## WOCl4 (I4)
RPBE results
remark: it relaxed far from the starting structure
volume: 42.1 Å³/atom
lab value: volume 23.94 Å³/atom (diffraction)

## RbCuZrSe3 (Cmcm)
revTPSS results
volume: 25.3 Å³/atom

## Tm2S3 (Ia-3)
vdW-DF-cx results
volume: 23.9 Å³/atom
lab value: volume 24.35 Å³/atom (diffraction)

## post-perovskite CaPtO3
AM05 results
volume: 11.3 Å³/atom
lab value: volume 11.40 Å³/atom (diffraction)

## delta-Y2S3 (P21/m)
SCAN results
volume: 23.9 Å³/atom
lab value: volume 23.57 Å³/atom (293 K, diffraction)

## Ti5Si3 (P63/mcm)
r2SCAN-L results
volume: 15.3 Å³/atom
lab value: volume 15.57 Å³/atom (diffraction)

## In4Te3 (Pnnm)
HSE06+D3 results
volume: 30.3 Å³/atom
lab value: volume 31.62 Å³/atom (diffraction)

## NaV2O4 (C2/c)
MS2 results
volume: 11.7 Å³/atom
lab value: volume 11.58 Å³/atom (293 K, diffraction)

## CdI2-type GeI2 (P-3m1)
r2SCAN results
volume: 37.8 Å³/atom
lab value: GeI2 (P-6m2): volume 32.94 Å³/atom (diffraction)

## Ni2MnGa (Fm-3m)
OFR2 results
volume: 11.7 Å³/atom

## D022 TaPd3 (I4/mmm)
AM05 results
volume: 14.9 Å³/atom
lab value: volume 15.01 Å³/atom (diffraction)

## pyrite-type MnTe2
vdW-DF3-opt2 results
volume: 22.9 Å³/atom
lab value: volume 27.89 Å³/atom (diffraction)

## K2Mn(SO4)2·2H2O (P-1)
PBE+U results
volume: 12.7 Å³/atom
lab value: volume 11.94 Å³/atom (diffraction)

## perovskite NaMgF3 (Pnma)
r2SCAN0 results
volume: 10.9 Å³/atom
lab value: volume 11.25 Å³/atom (250 K, diffraction)

## K3Ta2AsS11 (Cc)
revTPSS results
volume: 25.7 Å³/atom
lab value: volume 24.22 Å³/atom (100 K, diffraction)

## Bi2ZnB2O7 (Pba2)
SCAN results
volume: 12.1 Å³/atom
lab value: volume 12.13 Å³/atom (293 K, diffraction)

## wurtzite CdSe (P63mc)
PET-OMat (a learned potential that was trained on PBE), at its own relaxed structure and not DFT's results
volume: 29.9 Å³/atom
lab value: volume 28.05 Å³/atom (diffraction)

## klockmannite CuSe (P63/mmc)
revPBE results
volume: 21.1 Å³/atom
lab value: volume 19.31 Å³/atom (diffraction)

## cubic CaF2
PBEsol results
volume: 13.3 Å³/atom
lab value: volume 13.50 Å³/atom (100 K, diffraction)

## EuO (Fm-3m)
PBEsol, at 300 K with vibrations, on the crystal relaxed again in that results
volume: 15.5 Å³/atom
lab value: volume 17.01 Å³/atom (diffraction)

## hexagonal Ce3Al
optB88-vdW results
volume: 25.9 Å³/atom
lab value: volume 29.27 Å³/atom (diffraction)

## cubic Laves phase LuFe2
vdW-DF2 results
volume: 16.1 Å³/atom

## AlV4S8 (F-43m)
r2SCAN+D4 results
volume: 17.3 Å³/atom

## rock-salt NaF (Fm-3m)
AM05 results
volume: 12.8 Å³/atom
lab value: volume 12.49 Å³/atom (341 K, diffraction)

## B1 LaTe
r2SCAN+rVV10 results
volume: 33.7 Å³/atom
lab value: volume 33.11 Å³/atom (diffraction)

## CeNi2Al3 (P6/mmm)
HSE06 results
volume: 16.6 Å³/atom

## orthorhombic ZnSiN2 (Pna21)
HSEsol results
volume: 10.1 Å³/atom

## C15 Laves phase CeIr2
BLYP results
volume: 19.5 Å³/atom

## Co2TiSi (Fm-3m)
optB88-vdW results
volume: 11.8 Å³/atom

## NaSmP2S6 (P21/c)
PBEsol results
volume: 21.5 Å³/atom
lab value: volume 21.80 Å³/atom (diffraction)

## Zr2SnC MAX phase (P63/mmc)
r2SCAN+rVV10 results
volume: 17.9 Å³/atom

## α-ZrSi (Pnma)
rev-vdW-DF2 results
volume: 17.6 Å³/atom
lab value: volume 17.41 Å³/atom (diffraction)